| Formula | Symmetry | Case | Theory | Calculated band gap Eg [eV] | experiment |
|---|---|---|---|---|---|
| CoGe | Pnma | - | GGA-PBEsol | 0.00 | CoGe (P213): band gap = 0 eV (metallic, no gap) |
| AgSn | Pmma | - | GGA-PBEsol | 0.00 | - |
| ordered ZrSiTe0.5Se0.5 | P4mm, #99 | biaxial ε∥ = -1%, (110) plane | GGA-PBEsol | 0.00 | - |
| AgAlSe2 | R-3m | - | optB88-vdW | 0.89 | AgAlSe2 (chalcopyrite, I-42d): band gap = 2.55 eV |
| Cs3Au2I | Immm, #71 | same cell size and shape as Cs3Au2Br | DD-r2SCANH | 4.19 | - |
| CaPdRuGe2 | I-4m2, #119 | - | rev-vdW-DF2 | 0.00 | - |
| MgCd2SeTe2 | Imm2 | - | HSE06 hybrid DFT | 1.82 | - |
| LaSc3Se4O4 | C2, #5 | - | r2SCAN meta-GGA | 0.41 | - |
| K2SrSnS4 | I-42m, #121 | - | r2SCAN+D3(BJ) | 2.90 | - |
| WMoNiAl | F-43m, #216 | - | PBEsol+DMFT | 0.00 | - |
| NbV2S3 | R32, #155 | - | TM | 0.00 | - |
| WSnO4 | Pnna, #52 | - | DD-RSH-CAM | 2.72 | band gap = 1.7 eV (α (orthorhombic), indirect, approximate) |
| InGaZnO4 | R3m | - | r2SCAN+D4 | 1.75 | InGaZnO4 (R-3m): band gap = 3.27 eV (powder, optical gap) |
| In3Al4P7 | R3m | +3.6% uniaxial strain along [1-100], other dimensions held | HISS | 2.21 | - |
| wurtzite CdSe | P63mc, #186 | +1.12% [1-100]/[0001] shear strain | r2SCANh | 1.63 | unstrained CdSe (P63mc): band gap = 1.74 eV (300 K) |
| BaGa2H2 | P-3m1, #164 | - | GGA-PBEsol | 0.00 | - |